DD-RSH-CAM run on tetragonal Pb2HfTiO6 (P4/mmm, No. 123) finished: onset energy of strong light absorption (abs. coeff. 10/μm) = 4.652 eV, reflectance (589 nm) = 17.59 %, index of refraction at 589 nm = 2.445, k (589 nm) = 0.000, index of refraction at 193 nm = 2.871, k (193 nm) = 1.266
r²SCAN+rVV10 run on TaWMo2Se8 (P-6m2), +1.5% biaxial strain in the (0001) plane finished: calculated bandgap energy = 0.00 eV
EAM (force field) run on trigonal FeCo4Pd (P3m1, No. 156) finished: Hill-averaged shear modulus G_H = 52.79 GPa, E_Hill = 143.2 GPa, elastic tensor component C11 = 238.0 GPa, elastic tensor component C12 = 150.7 GPa, elastic tensor component C13 = 107.8 GPa, elastic tensor component C33 = 281.6 GPa
HSE06 run on cubic Ti4Co3IrBi4 (P-43m, No. 215) finished: onset energy of strong light absorption (abs. coeff. 10/μm) = 2.213 eV, reflectance (589 nm) = 47.11 %, k (589 nm) = 0.197, index of refraction at 193 nm = 1.860, k (193 nm) = 2.526
HSE12s run on orthorhombic ScPtAuCu (Pmmm, No. 47), +2.25% biaxial strain in the (001) plane finished: density of states within about 0.2 eV of the Fermi energy = 0.417 states/eV per atom, avg. Fermi velocity v_F = 5.985 10⁵ m/s
PBEsol run on triclinic Cu3P2O8 (P-1, No. 2) (remark: not the ground state) finished: spin polarization P close to the Fermi level = -6.52 %, Hill-averaged shear modulus G_H = 40.63 GPa, E_Hill = 100.3 GPa, largest atomic spin magnetic moment = 0.623 Bohr magnetons, Poisson's ratio ν_H in the Hill approximation = 0.235, longitudinal sound velocity v_l (polycrystalline) = 5.147 km/s [experiment: ordered moment 0.68 μB (for Cu)]
r²SCAN run on chalcopyrite AgAlSe2, -1% uniaxial strain along [001] finished: calculated smallest direct gap = 1.786 eV [experiment: unstrained AgAlSe2 (I-42d): band gap 2.55 eV]
HSE06+D3 run on rhombohedral Bi2Se2Te (R3m, No. 160) finished: calculated smallest direct gap = 0.825 eV [experiment: Bi2Se2Te (alloy, R-3m): band gap 0.25 eV (ARPES at 10-80 K)]
r²SCAN run on monoclinic Al6As5Sb (Pm, No. 6) finished: ΔE_f = -0.55 eV per atom
HSE06+BSE run on reidite (ZrSiO4) (I41/a, No. 88), at 16 GPa finished: E_B of the lowest-lying direct exciton = 0.776 eV, spectral position of the lowest-energy bright exciton = 5.581 eV, onset energy of strong light absorption (abs. coeff. 10/μm) = 5.451 eV, reflectance (589 nm) = 12.60 %, index of refraction at 589 nm = 2.100 [experiment: ZrSiO4 (zircon) at ambient pressure: refractive index 1.923 (at 589 nm, birefringent)]
HSE12s run on tetragonal MgSc2Ru (P4/mmm, No. 123) finished: elastic tensor component C13 = 49.32 GPa, elastic tensor component C33 = 72.97 GPa, elastic tensor component C44 = 63.46 GPa, Poisson's ratio ν_H in the Hill approximation = 0.232, longitudinal sound velocity v_l (polycrystalline) = 5.607 km/s, transverse sound velocity v_t of the polycrystalline aggregate = 3.314 km/s
HSE06+D3(BJ) run on tetragonal KrF2 (I4/mmm, No. 139), at 4 GPa finished: atomic volume = 15.8 Å³ per atom